Computed values

r2SCAN+U gives KNiF6 in R-3m a mean atomic volume of 13 Å3/atom.
r²SCAN gives Cs2CoH7 in P-42m, No. 111 a mean atomic volume of 18 Å3/atom.
As measured, SrVO3 (Pm-3m) has a volume of 11.35 Å³/atom (diffraction). r2SCAN+U gives cubic perovskite SrVO3 a mean atomic volume of 11 Å3/atom.
r²SCAN predicts that TaAuZn in F-43m, No. 216 has a mean atomic volume of 19 Å3/atom.
GGA-PBE gives Rb2LuBr4Cl in Cmcm a mean atomic volume of 40 Å3/atom.
r²SCAN predicts that LaAg2 in P6/mmm, No. 191 has a mean atomic volume of 25 Å3/atom.
r²SCAN gives Na5Bi4Se9 in C2/m, No. 12 a mean atomic volume of 27 Å3/atom.
r²SCAN gives V-phase Ti4Ni4Si7 a mean atomic volume of 13 Å3/atom.